compound  symmetry  case  experiment  functional  cell volume per atom [A^3/atom]
Mg₃O₄Zn  C2/m, monoclinic  +0.75% biaxial strain in the (100) plane  -  rigid-ion Morse (force field)  10
Mn2P  I4/mcm  -  Mn2P (P-62m): volume 12.26 Å³/atom (diffraction)  DFT-r2SCAN  11
Cl₂MoO₂  Cc, monoclinic  -  -  rVV10  21
Ga₄InP₃Sb₂  R3m, rhombohedral  -  -  DFT-HSE06  25